First-principles data

According to PBEsol, Ru2NiSn (P4/mmm, no. 123) has an electronic density of states near the Fermi level (within about 0.2 eV) of 0.727 states/eV per atom, a ⟨vF⟩ of 3.413 10⁵ m/s, a polycrystalline shear modulus in the Voigt-Reuss-Hill approximation of 106.5 GPa, a Young's modulus E in the Hill approximation of 277.5 GPa, a C11 of 417.7 GPa and a C12 of 80.05 GPa.
According to r²SCAN, FePt6Pd (Pmm2, no. 25) has an electronic density of states near the Fermi level (within about 0.2 eV) of 1.111 states/eV per atom, a spin polarization around the Fermi energy of -17.19 % and a largest on-site spin moment of 3.433 μ_B.
At the MS0 level, Mo5V (C2/m, no. 12) shows an electronic density of states near the Fermi level (within about 0.2 eV) of 0.526 states/eV per atom.
According to LDA, tetragonal YC2 (I4/mmm, no. 139) (uniaxially strained by -2% along [110]) has an electronic density of states near the Fermi level (within about 0.2 eV) of 0.237 states/eV per atom, a ⟨vF⟩ of 9.886 10⁵ m/s, a strain energy per atom of 4.283 meV per atom and a uniaxial stress σ (positive in tension) of -5.439 GPa.
At the r²SCAN level, TiMoP2 (P63/mmc) shows an electronic density of states near the Fermi level (within about 0.2 eV) of 0.492 states/eV per atom, a polycrystalline shear modulus in the Voigt-Reuss-Hill approximation of 112.9 GPa, a Young's modulus E in the Hill approximation of 280.1 GPa, a C11 of 259.7 GPa, a C12 of 99.34 GPa and a C13 of 144.4 GPa.
At the WC level, L21 Co2FeAl (under biaxial strain of +2.4% in the (110) plane) shows an electronic density of states near the Fermi level (within about 0.2 eV) of 0.268 states/eV per atom, a ⟨vF⟩ of 6.183 10⁵ m/s, a spin polarization around the Fermi energy of 64.05 %, a largest on-site spin moment of 2.717 μ_B, a MAE (positive for easy axis) of -0.019 meV per atom and a volumetric magnetocrystalline anisotropy Kmc (positive for easy axis, negative for easy plane) of -0.260 MJ/m³. Experimentally, CoFe0.5Al0.5 (Pm-3m) has an ordered moment of 2.68 μB (film, 10 nm, for Fe, 300 K, XMCD sum rules).
According to PBEsol, Ti3Mo4 (I4/mmm, no. 139) (under biaxial strain of -0.8% in the (001) plane) has an electronic density of states near the Fermi level (within about 0.2 eV) of 1.053 states/eV per atom, a strain energy per atom of 2.174 meV per atom and an average in-plane normal stress (+ tensile, − compressive) of -2.869 GPa.
According to r²SCAN, FePd6Sb (P4/mmm, no. 123) (under biaxial strain of +3% in the (001) plane) has an electronic density of states near the Fermi level (within about 0.2 eV) of 0.572 states/eV per atom, a spin polarization around the Fermi energy of -38.06 % and a largest on-site spin moment of 3.577 μ_B.
According to LDA, Pb (Im-3m) has an electronic density of states near the Fermi level (within about 0.2 eV) of 0.558 states/eV per atom and a ⟨vF⟩ of 13.81 10⁵ m/s.
At the r²SCAN+D3(BJ) level, CaYPd2Sn2 (P-3m1) shows an electronic density of states near the Fermi level (within about 0.2 eV) of 0.424 states/eV per atom.
At the HSE06 level, Fe7Si (I4/mmm) shows an electronic density of states near the Fermi level (within about 0.2 eV) of 0.294 states/eV per atom, a spin polarization around the Fermi energy of -21.37 % and a largest on-site spin moment of 2.859 μ_B.
At the PBEsol level, Mg5AgIn (P4/mmm) shows an electronic density of states near the Fermi level (within about 0.2 eV) of 0.326 states/eV per atom.
At the PBEsol level, In4NSb3 (R3m, no. 160) (at 4.5 gigapascals) shows an electronic density of states near the Fermi level (within about 0.2 eV) of 0.212 states/eV per atom.
At the LDA level, CaYLi2Pb2 (P-3m1, no. 164) shows an electronic density of states near the Fermi level (within about 0.2 eV) of 0.467 states/eV per atom.
At the SCAN level, CdPd5AlGa (I4mm, no. 107) shows an electronic density of states near the Fermi level (within about 0.2 eV) of 0.335 states/eV per atom.
At the AM05 level, Hf6CuGa2 (P-62m, no. 189) shows an electronic density of states near the Fermi level (within about 0.2 eV) of 0.939 states/eV per atom.